Task: estimate the GGA-PBEsol result for zinc blende SiGe (No. 216) ((111) in-plane biaxial strain of +1.2%) (remark: without LO-TO splitting).
Answer: maximum zone-center phonon frequency (no LO-TO splitting) 403 cm⁻¹
As measured, Si0.5Ge0.5 (diamond-type random alloy, Fd-3m) has a highest zone-centre phonon of 490 cm⁻¹ (film, 300 K, Raman scattering).

Task: estimate the optB86b-vdW result for AuCu4In3 (Pmm2) (remark: doubtful: it includes the strain energy of another functional's geometry).
Answer: formation energy per atom 0.08 eV atom⁻¹